Calculations on ScInAl2N4 (I-4) with r2SCANh yield a calculated largest spacing between adjacent energy levels near the Fermi level of 3.743 eV and a calculated E_LUMO − E_HOMO of 3.743 eV.
With PBE0, we obtain for ordered Sn0.75Ge0.25O2 (Immm) a calculated largest spacing between adjacent energy levels near the Fermi level of 3.512 eV and a calculated E_LUMO − E_HOMO of 3.512 eV.
Calculations on GaAlN2 (P3m1) with PBE0 yield a calculated largest spacing between adjacent energy levels near the Fermi level of 4.631 eV and a calculated E_LUMO − E_HOMO of 4.631 eV.
With PBE, we obtain for the neutral Li interstitial (Li_i) in ordered Ga0.25Al0.75N (Cm) (periodic cell with 32 atoms) a calculated largest spacing between adjacent energy levels near the Fermi level of 3.232 eV and a calculated E_LUMO − E_HOMO of 0.000 eV. As measured, Ga0.25Al0.75N (alloy, wurtzite, P63mc) has a band gap of 5.25 eV (film, 300 K, deep-UV photoluminescence).
Calculations on Mo2SSe2Te (P3m1) with B3LYP yield a calculated largest spacing between adjacent energy levels near the Fermi level of 1.460 eV and a calculated E_LUMO − E_HOMO of 1.460 eV.
Calculations on a neutral Sb-on-Se antisite (site 5 of 7) in GeBi3SbSe7 (P3m1) (36-atom cell) with rVV10 yield a calculated largest spacing between adjacent energy levels near the Fermi level of 0.216 eV and a calculated E_LUMO − E_HOMO of 0.000 eV.
With PBE+D3(BJ), we obtain for CdZnSSe (R3m) a calculated largest spacing between adjacent energy levels near the Fermi level of 0.578 eV and a calculated E_LUMO − E_HOMO of 0.578 eV. As measured, Cd0.5Zn0.5S0.5Se0.5 (wurtzite, P63mc) has a band gap of 2.43 eV (film, 300 K, optical transmission).
Calculations on a free-standing 2D crystal of MnSb2F12 with HSE06 yield a calculated largest spacing between adjacent energy levels near the Fermi level of 4.655 eV, a calculated E_LUMO − E_HOMO of 4.655 eV and a max. atomic spin moment ms of 4.651 μB.